formula & symmetry & system & observed & theory & remark & result \\
\hline
alpha-TeVO4 & - & point defect Ta(V), 1 in 8 & - & HSE06 & - & lattice parameter along the a axis 5.141 angstrom; cell length b 5.005 angstrom; c-axis lattice parameter 12.69 angstrom; mean distance between the dopant and its 6 nearest neighbours 1.994 angstrom; relative change in volume per atom 1.732 % \\
ScPtZn & Cmcm & - & a = 4.253, b = 9.184, c = 5.233 Å (single crystal, single-crystal X-ray diffraction, on the paper's own axes) & r2SCAN & - & lattice parameter along the a axis 4.233 angstrom; cell length b 9.248 angstrom; c-axis lattice parameter 5.241 angstrom \\
rhombohedral GeAs2Te4 & R-3m & point defect Sb(Ge), 1 in 4 & - & r²SCAN+rVV10 & - & lattice parameter along the a axis 4.124 angstrom; c-axis lattice parameter 40.03 angstrom; mean distance between the dopant and its 6 nearest neighbours 3.024 angstrom; relative change in volume per atom 1.167 % \\
orthorhombic Ta4TiWMo10 & Cmmm & - & - & r2SCAN & doubtful: the k-mesh, or the interpolation on it, may be too coarse & lattice parameter along the a axis 6.361 angstrom; cell length b 12.75 angstrom; c-axis lattice parameter 6.370 angstrom \\
orthorhombic Zr15TiCo8 & Imm2 & - & - & r2SCAN & - & lattice parameter along the a axis 8.853 angstrom; cell length b 11.06 angstrom; c-axis lattice parameter 8.891 angstrom \\
trigonal GaBAs2 & P3m1 & point defect Si(As) (site 3 of 6), 1 in 24 & - & r2SCAN & - & lattice parameter along the a axis 3.680 angstrom; c-axis lattice parameter 18.42 angstrom; mean distance between the dopant and its 4 nearest neighbours 2.126 angstrom; relative change in volume per atom -0.586 % \\
wurtz-stannite Cu2CdSiS4 & - & point defect Sb(Si), 1 in 4 & - & r2SCAN & - & lattice parameter along the a axis 7.662 angstrom; cell length b 6.529 angstrom; c-axis lattice parameter 6.322 angstrom; mean distance between the dopant and its 4 nearest neighbours 2.516 angstrom; relative change in volume per atom 3.410 % \\
Mg2Hg3S4Se & I-4m2 & - & - & HSE06 & - & lattice parameter along the a axis 4.162 angstrom; c-axis lattice parameter 29.28 angstrom; D_calc 5.616 g/cm^3; mean nearest-neighbor separation 2.525 angstrom; average distance between S and its 4 nearest neighbours 2.540 angstrom \\
BaBiS2F & P4/nmm & - & - & HSE06 & - & lattice parameter along the a axis 4.141 angstrom; c-axis lattice parameter 14.48 angstrom; D_calc 5.746 g/cm^3; mean nearest-neighbor separation 2.624 angstrom; shortest interatomic distance 2.466 angstrom \\
tetragonal Sr3Fe2O7 & I4/mmm & point defect H(O) (site 1 of 3), 1 in 28 & - & r2SCAN & - & lattice parameter along the a axis 3.852 angstrom; c-axis lattice parameter 19.97 angstrom; mean distance between the dopant and its 2 nearest neighbours 1.937 angstrom; relative change in volume per atom 0.452 % \\
tetragonal BeAg2SnS4 & I-4 & vanadium dopant on a Sn site, 1 in 4 & - & r2SCAN & - & lattice parameter along the a axis 5.694 angstrom; c-axis lattice parameter 10.25 angstrom; mean distance between the dopant and its 4 nearest neighbours 2.238 angstrom; relative change in volume per atom -2.054 % \\
W2RuSe4 & P-1 & Br substituting for Se (site 3 of 4), 1 in 16 & - & r2SCAN & - & lattice parameter along the a axis 6.678 angstrom; cell length b 6.696 angstrom; c-axis lattice parameter 6.848 angstrom; mean distance between the dopant and its 3 nearest neighbours 2.618 angstrom; relative change in volume per atom -0.137 % \\
trigonal Cd2HgSe2Te & P3m1 & - & - & r2SCAN & - & lattice parameter along the a axis 4.448 angstrom; c-axis lattice parameter 10.87 angstrom \\
trigonal MgPb2Se3 & P-3m1 & - & - & r2SCAN & - & lattice parameter along the a axis 4.184 angstrom; c-axis lattice parameter 20.94 angstrom \\
chalcopyrite magnesium silicon arsenide & - & point defect Pd(Mg), 1 in 16 & - & r2SCAN & - & lattice parameter along the a axis 5.929 angstrom; c-axis lattice parameter 10.57 angstrom; mean distance between the dopant and its 4 nearest neighbours 2.486 angstrom; relative change in volume per atom -0.704 % \\
tetragonal Y3Fe4Ga4 & I-42m & - & - & r2SCAN & - & lattice parameter along the a axis 7.445 angstrom; c-axis lattice parameter 7.445 angstrom \\
orthorhombic yttrium nickelate perovskite & - & - & - & r2SCAN & - & lattice parameter along the a axis 5.490 angstrom; cell length b 7.396 angstrom; c-axis lattice parameter 5.170 angstrom \\
Y3Au2Zn & P4/mmm & - & - & r2SCAN & - & lattice parameter along the a axis 3.575 angstrom; c-axis lattice parameter 10.74 angstrom; D_calc 8.781 g/cm^3; mean nearest-neighbor separation 3.084 angstrom; shortest interatomic distance 3.070 angstrom \\
monoclinic PtNi2 & C2/m & point defect Pd(Ni) (next to 8 Ni and 4 Pt), 1 in 24 & - & PBEsol & - & lattice parameter along the a axis 8.078 angstrom; cell length b 3.685 angstrom; c-axis lattice parameter 5.150 angstrom; mean distance between the dopant and its 12 nearest neighbours 2.608 angstrom; relative change in volume per atom 1.027 % \\
M'-type yttrium tantalate & - & vanadium dopant on a Ta site, 1 in 4 & - & HSE06 & - & lattice parameter along the a axis 5.067 angstrom; cell length b 5.447 angstrom; c-axis lattice parameter 5.269 angstrom; mean distance between the dopant and its 6 nearest neighbours 1.943 angstrom; relative change in volume per atom -1.781 % \\
tetragonal Ta2NbAl9 & I4/mmm & point defect Si(Al) (site 4 of 4), 1 in 36 & - & r2SCAN & - & lattice parameter along the a axis 3.828 angstrom; c-axis lattice parameter 25.59 angstrom; mean distance between the dopant and its 12 nearest neighbours 2.804 angstrom; relative change in volume per atom -0.353 % \\
tetragonal BaZnBiSb & I4/mmm & - & - & PBEsol & - & lattice parameter along the a axis 4.532 angstrom; c-axis lattice parameter 23.24 angstrom; D_calc 7.423 g/cm^3; mean nearest-neighbor separation 3.051 angstrom; shortest interatomic distance 2.756 angstrom \\
rhombohedral SrCa2Zn2Si2 & R-3m & - & - & r2SCAN & - & lattice parameter along the a axis 4.202 angstrom; c-axis lattice parameter 36.14 angstrom; D_calc 3.197 g/cm^3; mean nearest-neighbor separation 2.754 angstrom; shortest interatomic distance 2.427 angstrom \\
tetragonal IrCuZnGa & I-4m2 & - & - & r2SCAN & - & lattice parameter along the a axis 3.821 angstrom; c-axis lattice parameter 7.278 angstrom; D_calc 12.21 g/cm^3; mean nearest-neighbor separation 2.638 angstrom; shortest interatomic distance 2.638 angstrom \\
tetragonal Pd5CuAs & P4/mmm & point defect Al(As), 1 in 4 & - & r2SCAN & - & lattice parameter along the a axis 3.961 angstrom; c-axis lattice parameter 6.763 angstrom; mean distance between the dopant and its 8 nearest neighbours 2.478 angstrom; relative change in volume per atom -0.254 % \\
rhombohedral MgSc2MnO6 & R-3 & - & - & HSE06 & - & lattice parameter along the a axis 5.259 angstrom; c-axis lattice parameter 13.19 angstrom; D_calc 4.182 g/cm^3; mean nearest-neighbor separation 1.941 angstrom; shortest interatomic distance 1.891 angstrom \\
rhombohedral calcium zirconium oxide (CaZrO3) & R-3 & point defect N(O), 1 in 18 & - & r2SCAN & - & lattice parameter along the a axis 5.592 angstrom; c-axis lattice parameter 15.26 angstrom; mean distance between the dopant and its 4 nearest neighbours 2.309 angstrom; relative change in volume per atom 0.812 % \\
monoclinic BeZnI4 & C2 & - & - & HSE06+D3 & - & lattice parameter along the a axis 6.279 angstrom; cell length b 6.426 angstrom; c-axis lattice parameter 11.57 angstrom \\
trigonal GaAlP2 & P3m1 & point defect Si(P) (site 5 of 8), 1 in 24 & - & r2SCAN & - & lattice parameter along the a axis 3.853 angstrom; c-axis lattice parameter 25.49 angstrom; mean distance between the dopant and its 4 nearest neighbours 2.386 angstrom; relative change in volume per atom 0.354 % \\
L12 Co3Pd & - & - & - & r2SCAN & - & lattice parameter along the a axis 3.636 angstrom; D_calc 9.787 g/cm^3; mean nearest-neighbor separation 2.571 angstrom; shortest interatomic distance 2.571 angstrom \\
hexagonal dipotassium diselenide (KSe) & P-62m & point defect Ca(K) (site 1 of 2), 1 in 18 & - & r2SCAN & - & lattice parameter along the a axis 8.857 angstrom; c-axis lattice parameter 5.963 angstrom; mean distance between the dopant and its 6 nearest neighbours 2.990 angstrom; relative change in volume per atom -2.654 % \\
trigonal Mg3LaAl8 & P3m1 & point defect Ge(Al) (site 1 of 4), 12.5% Ge & - & r2SCAN & doubtful: the k-mesh, or the interpolation on it, may be too coarse & lattice parameter along the a axis 5.590 angstrom; c-axis lattice parameter 8.654 angstrom; mean distance between the dopant and its 6 nearest neighbours 2.685 angstrom \\